First-principles data

Compound	Symmetry	lab value	Functional	Remark	Result
Fe<sub>3</sub>Ir<sub>3</sub>Si<sub>2</sub>	R3m, rhombohedral	-	r2SCAN	-	iron 3d density of states at the Fermi energy per eV per iron atom 0.68; iridium 5d density of states at the Fermi energy per eV per iridium atom 0.38; silicon 3p density of states at the Fermi energy per eV per silicon atom 0.17
Zr<sub>3</sub>NbFe<sub>8</sub>	R3m, rhombohedral	-	r2SCAN	-	magnetization M 1.22 Bohr magnetons per atom
BaPd<sub>2</sub>Ga	Pmmn, orthorhombic	-	r2SCAN	-	V/N 23.6 Å3/atom
SrPb<sub>2</sub>OsO<sub>6</sub>	P2<sub>1</sub>/c, monoclinic	-	HSE06	-	calculated band-gap energy 0.38 eV
rock-salt RbBr	Fm-3m	volume = 40.65 Å³/atom (diffraction)	r²SCAN+rVV10	-	V/N 40.1 Å3/atom
Ca2Ru2Rh3B4	Fmmm	-	r2SCAN	-	magnitude of the Ru quadrupole coupling constant 147 MHz; highest zero-field quadrupole resonance frequency of the Ru nuclei 42.4 MHz; V<sub>zz</sub> at the B nucleus 1.07 ×10²¹ V/m²; EFG asymmetry parameter η at the B site 0.11; magnitude of the B quadrupole coupling constant 1.05 MHz; highest zero-field quadrupole resonance frequency of the B nuclei 0.525 MHz
Y<sub>3</sub>RhSi<sub>3</sub>	C2/m, monoclinic	-	r2SCAN	metallic, and in good metals electrons carry most of the heat	K/G 1.48; speed of sound (longitudinal) 6.10 km s⁻¹; v<sub>t</sub> 3.64 km s⁻¹; average elastic wave velocity v<sub>m</sub> 4.02 km s⁻¹; T<sub>D</sub> 440 K; κ<sub>L</sub>,min 1.0 W m-1 K-1
Ac3BiSn4O14	R-3m	-	r2SCAN	-	avg. Bader vol. (Bi) 18.2 Å³; avg. Bader vol. (Ac) 20.7 Å³; avg. Bader vol. (Sn) 10.4 Å³; avg. Bader vol. (O) 14.1 Å³